{"formula": "GeCS4", "sg": "I-4", "case": "indium dopant on a germanium site, 1-in-5 replacement", "xc": "DFT (LDA)", "remark": "doubtful", "net spin moment of the cell [μB]": 0.342, "largest spin moment on one atom [μB]": 0.048}
{"formula": "TaTe2", "sg": "P6_3/mmc", "xc": "LDA (VWN)", "density of states within about 0.2 eV of the Fermi level [states/eV per atom]": 0.761}
{"formula": "Ru", "case": "(0001) film, about 11 Å thick, with Mo for the outermost Ru", "xc": "DFT-PBE", "work function [eV]": 4.90}
{"formula": "Cu4Al3 (11-20)", "sg": "R-3m", "case": "6.7 Å thin film", "xc": "DFT-r2SCAN", "work function [eV]": 4.33}
{"formula": "ordered Sc0.75In0.25N", "sg": "Pmmm", "case": "neutral lithium interstitial, 32-atom supercell", "xc": "AM05", "remark": "doubtful", "net spin moment of the cell [μB]": 0.003, "largest spin moment on one atom [μB]": 0.000}
{"formula": "CoCu", "sg": "Pmmn", "xc": "PET-OMat-S (machine-learned potential)", "volume [Å³/atom]": 11.3}
{"formula": "rutile-type ZrO2", "case": "germanium dopant on a zirconium site, 1-in-8 replacement", "xc": "optB88-vdW", "remark": "doubtful: it includes the strain energy of another functional's geometry", "substitution energy [eV]": 6.44}
{"formula": "MnCoS2", "sg": "R-3m", "xc": "MACE-MPA-0 (machine-learned potential)", "elastic constant C44 [GPa]": 38.51, "Poisson's ratio (Hill average)": 0.315, "longitudinal speed of sound in a polycrystal [km/s]": 5.088, "transverse speed of sound in a polycrystal [km/s]": 2.644, "elastic Debye temperature [K]": 358.4}
{"formula": "cubic Na3PS4 (001)", "case": "13.8 Å thin film", "xc": "DFT-PBEsol", "calculated band gap [eV]": 2.40, "lab value": "bulk Na3PS4 (P-421c): band gap 4.05 eV (powder, UV-vis diffuse reflectance)"}
{"formula": "CoNi3Si8", "sg": "Pmmm", "case": "zinc dopant on a nickel site (site 2 of 2), 1-in-6 replacement", "xc": "DFT (LDA)", "density of states within about 0.4 eV of the Fermi level [states/eV per atom]": 0.293}
{"formula": "SrAlGeH", "sg": "P3m1", "case": "(11-20) surface, 8.5 Å film", "xc": "HSE06@PBE", "calculated band gap [eV]": 0.99}
{"formula": "1T-HfS2", "sg": "P-3m1", "case": "sheet, 2 layers", "xc": "DFT-PBE", "electron affinity [eV]": 5.28}
{"formula": "chalcopyrite ZnSiAs2 (110)", "case": "7.9 Å thin film", "xc": "DFT-PBEsol", "electron affinity [eV]": 4.56}
{"formula": "HfZrTiSe6", "sg": "R3", "case": "2D sheet, layer count 1", "xc": "rev-vdW-DF2", "ionization energy [eV]": 5.49}
{"formula": "Zn17GaSe3S6Te9", "sg": "Cm", "xc": "DFT-r2SCAN", "remark": "doubtful: the moment doesn't fit the electron count, so bands are partly filled on this k-mesh", "calculated gap between filled and empty levels [eV]": 0.000}
{"formula": "B2 HfCo (110)", "case": "6.6 Å thin film", "xc": "DFT-PBEsol", "work function [eV]": 4.07}
{"formula": "TaWS4", "case": "2D sheet", "xc": "DFT-PBE", "lattice constant a [Å]": 3.277, "mean distance to the nearest neighbour [Å]": 2.436, "height between the outermost atoms [Å]": 3.137, "mean distance from Ta to its 6 nearest neighbours [Å]": 2.466, "mean distance from W to its 6 nearest neighbours [Å]": 2.433}
{"formula": "La4CrWO12", "sg": "Amm2", "xc": "DFT-PBEsol", "formation energy [eV/atom]": -2.90}
{"formula": "ScInAlN3 (010)", "sg": "Imm2", "case": "8.9 Å thin film", "xc": "DFT-PBEsol", "ionization energy [eV]": 4.41}
{"formula": "TiNb (100)", "sg": "Cmmm", "case": "8.2 Å thin film", "xc": "DFT-PBE", "work function [eV]": 3.46}
{"formula": "ordered Ta0.25Nb0.75S2", "sg": "P-3m1", "xc": "r2SCAN+D3(BJ)", "formation energy [eV/atom]": -1.26}
{"formula": "InMnO3", "sg": "P6_3/mmc", "xc": "DFT-r2SCAN", "remark": "not the ground state", "density of states within about 0.4 eV of the Fermi level [states/eV per atom]": 0.102, "spin polarisation near the Fermi level [%]": 95.10, "largest spin moment on one atom [μB]": 3.723, "lab value": "InMnO3 (hexagonal manganite, P63cm): ordered moment 3.25 μB (for Mn, 1.5 K, neutron powder diffraction)"}
{"formula": "SnSi2Ge3", "sg": "I-4m2", "xc": "PET-OMAD-S (machine-learned potential)", "remark": "without LO-TO splitting", "highest zone-center phonon frequency [cm-1]": 375}
{"formula": "CaCN2", "sg": "C2/m", "xc": "DFT-PBEsol", "lattice constant a [Å]": 6.343, "lattice constant b [Å]": 3.662, "lattice constant c [Å]": 5.363, "density [g/cm³]": 2.325, "mean distance to the nearest neighbour [Å]": 1.537, "mean distance from Ca to its 6 nearest neighbours [Å]": 2.445, "lab value": "CaCN2 (R-3m): density 2.29 g/cm³ (given as specific gravity)"}
{"formula": "AlNbO4 (010)", "sg": "Pnc2", "case": "4.6 Å thin film", "xc": "DFT-r2SCAN", "ionization energy [eV]": 9.13}
{"formula": "PdNiGe", "sg": "P4/nmm", "xc": "PET-OMAD-S (machine-learned potential)", "volume [Å³/atom]": 13.3}
{"formula": "Sn5ZnO6", "sg": "Pm", "case": "2D sheet, layer count 1", "xc": "PBE+D3(BJ)", "calculated smallest direct gap [eV]": 2.605}
{"formula": "TiMoS4", "sg": "P-6m2", "case": "neutral sulfur-site vacancy (next to 3 Mo), 24-atom supercell", "xc": "DFT (LDA)", "density of states within about 0.4 eV of the Fermi level [states/eV per atom]": 0.330}
{"formula": "ordered Ba0.5Sr0.5TiO3", "sg": "Fm-3m", "xc": "DFT (LDA)", "remark": "doubtful: the cell and its end members may not have kept one structure", "energy of mixing from SrTiO3 and BaTiO3 in the Pm-3m structure [meV/atom]": 6.360}
{"formula": "CdZnO2", "sg": "R3m", "xc": "DFT (LDA)", "volume [Å³/atom]": 13.3}
{"formula": "Sb2Se3", "sg": "Pnma", "case": "2D sheet, layer count 1", "xc": "DFT (LDA)", "electron affinity [eV]": 4.70, "lab value": "Sb2Se3 (Pnma): electron affinity 4.15 eV"}
{"formula": "La2Ti2SiO9", "sg": "C2/m", "xc": "DFT-PBEsol", "calculated widest gap near the Fermi level [eV]": 2.709, "calculated gap between filled and empty levels [eV]": 2.709}